DFT results

* MnFeNi6 (P4/mmm): MEAM (force field) (remark: without LO-TO splitting) highest phonon wavenumber at q = 0 (without LO–TO splitting) 313 cm^-1
* anti-NiAs-type NbN: DFT-PBE (remark: without LO-TO splitting) highest phonon wavenumber at q = 0 (without LO–TO splitting) 533 cm^-1
* VPtSi (F-43m): PET-OMat-S (machine-learned potential) (remark: without LO-TO splitting) highest phonon wavenumber at q = 0 (without LO–TO splitting) 278 cm^-1
* La2GaScO6 (P4/mmm): DFT (LDA) (remark: without LO-TO splitting) highest phonon wavenumber at q = 0 (without LO–TO splitting) 768 cm^-1
* Tl2PbSnI6 (P4/mmm): DFT-PBE (remark: without LO-TO splitting) highest phonon wavenumber at q = 0 (without LO–TO splitting) 113 cm^-1
* PbTe2O5 (P2_1/c): MACE-MPA-0 (machine-learned potential) (remark: without LO-TO splitting) highest phonon wavenumber at q = 0 (without LO–TO splitting) 760 cm^-1
* ordered Hf0.5Zr0.5TaS4 (P422): PET-MAD-S 1.6 (machine-learned potential) (remark: without LO-TO splitting) highest phonon wavenumber at q = 0 (without LO–TO splitting) 411 cm^-1
* CoAgBi4 (P21/c): SevenNet-l3i5 (machine-learned potential) (remark: without LO-TO splitting) highest phonon wavenumber at q = 0 (without LO–TO splitting) 203 cm^-1
* BN (Fmm2), -1% uniaxial strain along [010]: r2SCAN+rVV10 (remark: without LO-TO splitting) highest phonon wavenumber at q = 0 (without LO–TO splitting) 1364 cm^-1 [observed: unstrained BN (hexagonal layered (h-BN), P63/mmc): highest zone-centre phonon 1365 cm⁻¹ (powder, Raman spectroscopy)]
* ScGaAl2N4 (Pm), +0.8% biaxial strain in the (001) plane: DFT-PBE (remark: without LO-TO splitting) highest phonon wavenumber at q = 0 (without LO–TO splitting) 687 cm^-1
* KScSTe (Pmm2): PET-OMAD-S (machine-learned potential) (remark: without LO-TO splitting) highest phonon wavenumber at q = 0 (without LO–TO splitting) 315 cm^-1
* half-Heusler YNiBi: DFT-r2SCAN (remark: without LO-TO splitting) highest phonon wavenumber at q = 0 (without LO–TO splitting) 181 cm^-1
* Bi2ScAlO6 (P4/mmm): MACE-MPA-0 (machine-learned potential) (remark: without LO-TO splitting) highest phonon wavenumber at q = 0 (without LO–TO splitting) 700 cm^-1
* Li2BiSbF12 (P-1): DFT-PBEsol (remark: without LO-TO splitting) highest phonon wavenumber at q = 0 (without LO–TO splitting) 609 cm^-1
* PbSi5 (P3m1): PET-OMat-S (machine-learned potential) (remark: without LO-TO splitting) highest phonon wavenumber at q = 0 (without LO–TO splitting) 468 cm^-1
* Ag5CuSn2 (Pmm2): DFT-PBE (remark: without LO-TO splitting) highest phonon wavenumber at q = 0 (without LO–TO splitting) 152 cm^-1
* P, sheet, -1.6% biaxial strain in its plane: revPBE (remark: without LO-TO splitting) highest phonon wavenumber at q = 0 (without LO–TO splitting) 468 cm^-1
* beta-Ge3N4 (P6_3/m), started as P63: DFT-PBE (remark: without LO-TO splitting) highest phonon wavenumber at q = 0 (without LO–TO splitting) 868 cm^-1 [observed: Ge3N4 (Fd-3m): highest zone-centre phonon 856 cm⁻¹ (powder, Raman spectroscopy)]
* SrCd2PAs (P4mm): PET-OMAD-S (machine-learned potential) (remark: without LO-TO splitting) highest phonon wavenumber at q = 0 (without LO–TO splitting) 293 cm^-1
* PbTe (P6_3/mmc), -1.5% biaxial strain in the (0001) plane: CHGNet 0.3.0 (machine-learned potential) (remark: without LO-TO splitting) highest phonon wavenumber at q = 0 (without LO–TO splitting) 70 cm^-1 [observed: unstrained PbTe (rocksalt, Fm-3m): highest zone-centre phonon 31.46 cm⁻¹ (296 K, inelastic neutron scattering)]
* CoPdSn4 (P4/mmm): MACE-MPA-0 (machine-learned potential) (remark: without LO-TO splitting) highest phonon wavenumber at q = 0 (without LO–TO splitting) 177 cm^-1
* rutile GeO2 (P4_2/mnm), +0.75% biaxial strain in the (110) plane: MACE-MPA-0 (machine-learned potential) (remark: without LO-TO splitting) highest phonon wavenumber at q = 0 (without LO–TO splitting) 763 cm^-1 [observed: unstrained GeO2 (rutile-type, P42/mnm): highest zone-centre phonon 873 cm⁻¹ (300 K, micro-Raman spectroscopy)]
* WS2, sheet, on the lattice of WSe2: LAK (remark: without LO-TO splitting) highest phonon wavenumber at q = 0 (without LO–TO splitting) 408 cm^-1
* ZrO2 (P42/nmc), +2% uniaxial strain along [001]: DFT-PBEsol (remark: without LO-TO splitting) highest phonon wavenumber at q = 0 (without LO–TO splitting) 638 cm^-1 [observed: unstrained ZrO2 (tetragonal, P42/nmc): highest zone-centre phonon 648 cm⁻¹ (powder, Raman spectroscopy)]